DFT results

Q: What does DFT (PBE) give for La2CoAlO6 in P4/mmm ((100) plane strained biaxially by -1%) (remark: doubtful)?
A: The average DOS within approximately ±0.2 eV of the Fermi level is 0.180 states/eV per atom.

Q: What does DFT-LDA give for MoReSe4 in P-6m2?
A: The average DOS within approximately ±0.2 eV of the Fermi level is 0.570 states/eV per atom and the largest atomic spin magnetic moment is 0.000 Bohr magnetons.

Task: estimate the RPBE+D3 result for CaMgCuO3 in Imm2 (under an applied pressure of 8 GPa).
Answer: average DOS within approximately ±0.2 eV of the Fermi level 0.116 states/eV per atom

Q: What does DFT (PBEsol) give for CsCl-type NiSi?
A: The average DOS within approximately ±0.2 eV of the Fermi level is 0.282 states/eV per atom, the Fermi-surface average of v_F is 6.974 10⁵ m/s and the energy difference ΔE with respect to the P213 phase is 120.7 meV/atom.

Task: estimate the SCAN result for PtSi in P63/mmc.
Answer: average DOS within approximately ±0.2 eV of the Fermi level 0.318 states/eV per atom and Fermi-surface average of v_F 9.752 10⁵ m/s

Task: estimate the DFT-LDA result for SnSi4C3Ge2 in P3m1.
Answer: average DOS within approximately ±0.2 eV of the Fermi level 0.188 states/eV per atom

Q: What does r2SCAN meta-GGA give for Co4TaZrSi4 in C2/m?
A: The average DOS within approximately ±0.2 eV of the Fermi level is 0.427 states/eV per atom.

Experiment gives CuZn (Pm-3m) a shear modulus of 36.9 GPa (298 K, Hill average of single-crystal elastic constants, ultrasonic), a C11 of 129.1 GPa (experiment) and a C12 of 109.7 GPa (single crystal). Experiment gives CuZn (bcc) a Young's modulus of 98.067 GPa (polycrystal).
Q: What does r2SCAN meta-GGA give for beta-brass (CuZn) in Pm-3m?
A: The average DOS within approximately ±0.2 eV of the Fermi level is 0.236 states/eV per atom, the Fermi-surface average of v_F is 14.06 10⁵ m/s, the G_VRH is 38.69 GPa, the Hill-averaged Young's modulus is 105.7 GPa, the elastic stiffness coefficient c11 is 141.8 GPa and the elastic stiffness coefficient c12 is 127.0 GPa.